{"compound": "monoclinic Sb2STe2", "space_group": "No. 8", "system": "Br_S (3-fold site), 1 out of 6", "method": "ωB97X", "remark": "doubtful", "computed energy separation between the highest filled and lowest empty states [eV]": 0.000, "net spin magnetisation per cell [μB]": 0.500, "maximum local spin moment [μB]": 0.091}
{"compound": "rhombohedral Nb2CSb", "space_group": "No. 166", "system": "neutral Vac_Sb, 28-site supercell", "method": "r²SCAN+SOC", "mean density of states in a window of roughly ±0.4 eV centred on EF [states/eV per atom]": 0.635}
{"compound": "cubic RhPtGe", "space_group": "No. 216", "system": "Ni_Rh, 1 out of 8", "method": "r²SCAN", "lattice constant a [Å]": 5.741, "mean distance between the dopant and its 4 nearest neighbours [Å]": 2.483, "ΔV/V (per-atom volumes) [%]": -0.634}
{"compound": "hexagonal IrCo", "space_group": "No. 187", "system": "(11-20) surface, 4.0 Å thick film", "method": "r²SCAN+rVV10", "remark": "doubtful: the cell isn't fully relaxed", "computed energy gap [eV]": 0.00}
{"compound": "θ-MnN", "space_group": "No. 139", "method": "r²SCAN", "lattice constant a [Å]": 2.973, "c-axis lattice parameter [Å]": 4.164, "experiment": "a = 2.994, c = 4.175 Å (synchrotron powder X-ray diffraction)"}
{"compound": "orthorhombic Ga3AsSb2", "space_group": "No. 25", "system": "neutral Vac_Sb (site 2 of 3), 24-atom supercell, referenced to the pure elements", "method": "GGA-PBEsol", "defect formation enthalpy ΔHf [eV]": 2.55}
{"compound": "MgRuO4", "space_group": "P21/c", "method": "WC", "mean density of states in a window of roughly ±0.4 eV centred on EF [states/eV per atom]": 0.658}
{"compound": "monoclinic In3Al2PSb4", "space_group": "No. 8", "system": "(010) surface, 4.4 Å thick film", "method": "HSE", "computed energy gap [eV]": 1.96}
{"compound": "TaAuAg", "system": "(110) thin film, thickness t ≈ 8 Å", "method": "HSE", "WF [eV]": 4.35}
{"compound": "tetragonal Pt4GaSn", "space_group": "No. 123", "system": "neutral Pt_Sn, 24-site supercell", "method": "GGA-PBEsol", "mean density of states in a window of roughly ±0.4 eV centred on EF [states/eV per atom]": 0.510}
{"compound": "tetragonal Ta2NbO6", "space_group": "No. 136", "method": "MACE-MPA-0 (machine-learned potential)", "single-crystal elastic constant C44 [GPa]": 66.81, "Hill-averaged Poisson ratio": 0.348}
{"compound": "monoclinic Ba2CaTaO6", "space_group": "No. 12", "method": "r²SCAN", "remark": "doubtful: it includes the strain energy of another functional's geometry", "E_form [eV atom⁻¹]": -3.09}